{"compound": "half-Heusler LuNiSb", "system": "(111) plane strained biaxially by +1.2%", "method": "MACE-MPA-0 (machine-learned potential)", "energy difference ΔE with respect to the unstrained lattice [meV/atom]": 3.509, "mean in-plane stress (negative in compression) [GPa]": 2.256}
{"compound": "strontium nitride chloride", "space_group": "R-3m", "system": "(0001) plane strained biaxially by -3%", "method": "HSE06@PBE", "computed min. direct gap [eV]": 3.066}
{"compound": "ordered Zr0.5Hf0.5Ge", "space_group": "Pmmn", "method": "DFT (PBE)", "E_f [eV atom⁻¹]": -0.54}
{"compound": "ordered AlAs0.75Sb0.25", "space_group": "R3m", "method": "DFT (PBE)", "remark": "doubtful: it includes the strain energy of another functional's geometry", "E_f [eV atom⁻¹]": -0.39}
{"compound": "InGa3Se3S", "space_group": "P3m1", "system": "+2.25% biaxial strain in the (0001) plane", "method": "PBE+D3(BJ)", "computed band gap Eg [eV]": 0.30}
{"compound": "ordered Cd0.75Mg0.25Se0.75Te0.25", "space_group": "P3m1", "method": "DFT (r2SCAN)", "lowest ω_opt(Γ) (< 0 if imaginary) [cm⁻¹]": 26.96}
{"compound": "ordered Hf0.25Zr0.75O2", "space_group": "P-4m2", "method": "HSE06@PBE", "computed band gap Eg [eV]": 6.17}
{"compound": "HfVAlC", "space_group": "P-6m2", "system": "P3m1 chemical order, 0% hetero-pairs", "method": "optB88-vdW", "remark": "doubtful: it includes the strain energy of another functional's geometry", "E_f [eV atom⁻¹]": -0.61}
{"compound": "ordered Ca0.5Sr0.5RuO3", "space_group": "Amm2", "method": "SCAN", "remark": "doubtful: it includes the strain energy of another functional's geometry", "E_f [eV atom⁻¹]": -2.09}
{"compound": "vanadium(III) nitride", "space_group": "Fm-3m", "system": "9 GPa", "experimental value": "VN (Fm-3m): bulk modulus 267.7 GPa (film, from elastic constants measured by line-focus acoustic microscopy)", "method": "DFT (PBEsol)", "bulk modulus [GPa]": 382}
{"compound": "RuNiAl2", "space_group": "Cmmm", "method": "DFT (PBEsol)", "volume [Å³/atom]": 12.5}
{"compound": "BaSnS2", "space_group": "R-3m", "method": "DFT (PBE)", "single-crystal elastic constant C13 [GPa]": 37.22, "single-crystal elastic constant C33 [GPa]": 72.16, "single-crystal elastic constant C44 [GPa]": 36.15, "Poisson's ratio νH in the Hill approximation": 0.275, "aggregate compressional wave velocity VP [km/s]": 4.262, "speed of sound (shear waves, polycrystal) [km/s]": 2.375}
{"compound": "NiAs-type SnCu", "method": "DFT (PBE)", "remark": "without LO-TO splitting", "highest Γ-point phonon frequency [cm⁻¹]": 219}
{"compound": "MgSnSe2", "space_group": "P4/mmm", "method": "DFT (PBEsol)", "single-crystal elastic constant C33 [GPa]": 138.9, "single-crystal elastic constant C44 [GPa]": 22.36, "Poisson's ratio νH in the Hill approximation": 0.263, "aggregate compressional wave velocity VP [km/s]": 4.465, "speed of sound (shear waves, polycrystal) [km/s]": 2.532, "θD from the mean sound velocity [K]": 289.8}
{"compound": "YCr3Fe9", "space_group": "Imm2", "method": "DFT (PBE)", "a [Å]": 4.677, "b lattice parameter [Å]": 8.327, "unit-cell parameter c [Å]": 8.370}
{"compound": "zinc silicon nitride", "space_group": "P-6m2", "system": "6 GPa", "method": "r2SCAN+rVV10", "volumetric strain [%]": -6.539}